Compound; Symmetry; System; observed; Functional; Remark; Result
h-indium manganite; P6₃cm; -; ordered moment = 3.25 μB (for Mn, at 1.5 K, by neutron diffraction, on a powder); r2SCAN+U; the magnetic order is undecided; "maximum atomic magnetic moment μ_max 3.27 Bohr magnetons; net magnetization 0.27 T; energy gain of the FM state over the most stable alternative spin configuration -39 meV per magnetic atom"
cubic CaCr₃O₄; Pm3̄n; -; -; DFT-PBE; -; "maximum atomic magnetic moment μ_max 2.57 Bohr magnetons; net magnetization 0.00 T; energy gain of the FM state over the most stable alternative spin configuration -271 meV per magnetic atom"
triclinic N₂H₈S₂O₅; P1; spin polarisation off; N2H8S2O5 (phase not stated): formation enthalpy = -299.5 kcal/mol, or -0.764 eV/atom (298 K); r2SCAN+D4; -; ΔH_f -0.75 eV per atom
ScHfCuZn; P4/nmm; -; -; DFT-r2SCAN; -; ΔH_f -0.23 eV per atom
trigonal LiVSe₂; P3̄m1; -; -; r2SCAN+rVV10; the magnetic order is undecided; "maximum atomic magnetic moment μ_max 1.84 Bohr magnetons; net magnetization 0.32 T; magnitude of the spin polarisation P at the Fermi energy 100 %; energy gain of the FM state over the most stable alternative spin configuration 3 meV per magnetic atom"
rhombohedral FePSe₃; R3̄; -; -; r2SCAN+rVV10; -; "ρ 4.82 g/cc; energy relative to competing phases -4 meV per atom; cohesive energy per atom 3.57 eV per atom"
cubic Tl₂CuScBr₆; Fm3̄m; -; -; r2SCAN+rVV10; -; volume per atom 28.5 Å3/atom
trigonal CsAsTeO₆; P312; -; -; AFQMC on cohesion (against r2SCAN); -; change in cohesive energy on going from DFT to auxiliary-field QMC 0.00 eV per atom
orthorhombic Pt₅Al₃; Cmmm; -; -; DFT-PBE; -; "G-modulus 70.2 GPa; Young's modulus E 189 GPa"
monoclinic MgMnO(BO₃); P2₁/c; -; -; r2SCAN+U+rVV10; -; "ρ 3.80 g/cc; energy relative to competing phases -10 meV per atom"
tetragonal CsCuMoSe₄; I4̄; -; -; HSEsol; -; "calculated direct band gap 2.05 eV; ρ 5.09 g/cc; energy relative to competing phases 59 meV per atom"
tetragonal rubidium tantalate; P4mm; -; -; DFT-r2SCAN; -; incompressibility 66 GPa